We ran PBEsol on Cr3Li2SO8 (R-3m, No. 166) and found that its ΔE_f is -1.78 eV/atom.
We ran AM05 on NbBiSr2O6 (Amm2, No. 38) and found that its atomic volume is 23.2 Å^3/atom.
We ran bond-order (force field) on CdZnTe2 (P3m1) (at 3 GPa) (remark: without LO-TO splitting) and found that its highest Γ-point phonon frequency is 242 1/cm.
When bismuth antimonide (Pm-3m, No. 221) is calculated with PBEsol (remark: doubtful), the electronic density of states near the Fermi level (within about 0.2 eV) is 0.605 states/eV per atom.
When BiZnPbCl (P-6m2, No. 187) (+2% equibiaxial strain in (0001)) is calculated with rev-vdW-DF2, the atomic volume is 28.7 Å^3/atom.
We ran PW91 on Zn2NaKF6 (Fm-3m, No. 225) (+1.5% strain applied along the [001] axis) (remark: doubtful) and found that its hole eff. mass (directional harmonic avg.) is 1.134 m₀.
We ran SevenNet-l3i5 (machine-learned potential) on zirconium oxide (P4_2/nmc, No. 137) and found that its atomic volume is 11.7 Å^3/atom. Experiment gives ZrO2 (P42/nmc) a volume of 11.13 Å³/atom (diffraction).
When Pt6GeSi2 (P-6) is calculated with PBE (remark: doubtful: it includes the strain energy of another functional's geometry), the ΔE_f is -0.52 eV/atom.
We ran PBE on Hg5CdS6 (C2, No. 5) and found that its atomic volume is 26.0 Å^3/atom.
We ran PBEsol on MgNaHBr2 (P2/m, No. 10) (in the NaMgHCl2 lattice) and found that its calculated band gap is 3.69 eV.
When Zn2MgO3 (Cm, No. 8) (+1.6% equibiaxial strain in (001)) is calculated with LDA, the atomic volume is 11.6 Å^3/atom.
We ran WC on AlInZn2O5 (P6_3/mmc, No. 194) (+2% equibiaxial strain in (0001)) and found that its strain energy is 7.270 meV/atom and its mean in-plane stress σ_∥ (positive = tensile) is 4.976 GPa.
We ran PBE on CuBaF4 (Cmc2_1, No. 36) (+3% equibiaxial strain in (001)) and found that its largest atomic spin magnetic moment is 0.722 μB, its strain energy is 4.400 meV/atom and its mean in-plane stress σ_∥ (positive = tensile) is 1.702 GPa.
We ran GFN1-xTB (tight binding) on In2PAs (P-4m2, No. 115) and found that its compression modulus is 60 GPa.
When yttrium dodecaboride (Fm-3m, No. 225) is calculated with PBE (remark: doubtful: it includes the strain energy of another functional's geometry), the ΔE_f is -0.26 eV/atom.
When Li4Tl2CTe (R-3m) is calculated with LDA (VWN), the electronic density of states near the Fermi level (within about 0.2 eV) is 0.326 states/eV per atom.
We ran PBE on NiBrI (R3m, No. 160) (remark: doubtful: it includes the strain energy of another functional's geometry) and found that its ΔE_f is -0.41 eV/atom.
We ran PBEsol on cubic Ag2O (Pn-3m) (-0.75% uniaxial strain along [110]) and found that its atomic volume is 17.3 Å^3/atom. Measurements on unstrained Ag2O (Pn-3m) find a volume of 17.50 Å³/atom (diffraction).
When PbMgFeH6 (F-43m) is calculated with SevenNet-0 (machine-learned potential), the minimum optical phonon frequency ω_min at the Γ point (imaginary modes negative) is -564.9 1/cm.
When elemental selenium (Pm-3m, No. 221) is calculated with PBE+D3(BJ), the electronic density of states near the Fermi level (within about 0.2 eV) is 0.486 states/eV per atom, the average electron speed at the Fermi level is 16.07 10⁵ m/s and the ΔE (vs. P3221 phase) is 102.1 meV/atom.
We ran MACE-MPA-0+D3(BJ) (machine-learned potential) on Zn2CdSe3 (P6_3mc, No. 186) and found that its atomic volume is 24.7 Å^3/atom.
We ran PBEsol on NbSnBaKO6 (F-43m, No. 216) and found that its total (electronic + ionic) dielectric constant is 24.2.
We ran SevenNet-0 (machine-learned potential) on LaScTa2O8 (Cm) (+1.5% uniaxial strain along [001]) and found that its atomic volume is 14.0 Å^3/atom.
We ran Stillinger-Weber (force field) on Cd2Hg2S3Se (P3m1, No. 156) and found that its compression modulus is 61 GPa.